crystal & symmetry & system & functional & remark & result & observed \\
\hline
Zr$_2$SnMoS$_8$ & P2/m, No. 10 & - & rVV10 & - & density of electronic states g(E) within roughly 0.4 eV on either side of the Fermi level 0.287 states/eV per atom & - \\
L10 iron palladium & - & magnetic ordering: ferromagnetic & DFT (PBE) & - & density of electronic states g(E) within roughly 0.4 eV on either side of the Fermi level 0.774 states/eV per atom; spin polarization P close to the Fermi level -61.31 %; largest local spin magnetic moment μ$_{spin}$ 2.933 μB & FePd (P4/mmm): ordered moment 3.01 μB (for Fe, extrapolated from room temperature to 0 K, by neutron diffraction) \\
MnFeNi2 & Pmmm & -3.6% biaxial strain in the (001) plane, other dimensions held & DFT (PBEsol) & - & density of electronic states g(E) within roughly 0.4 eV on either side of the Fermi level 1.015 states/eV per atom; largest local spin magnetic moment μ$_{spin}$ 2.434 μB; elastic strain energy 48.30 meV atom⁻¹; average in-plane stress (tensile positive) -21.57 GPa & - \\
trisilver arsenate & P$\bar{4}$3n, No. 218 & - & DFT (PBE) & doubtful & density of electronic states g(E) within roughly 0.4 eV on either side of the Fermi level 0.081 states/eV per atom & - \\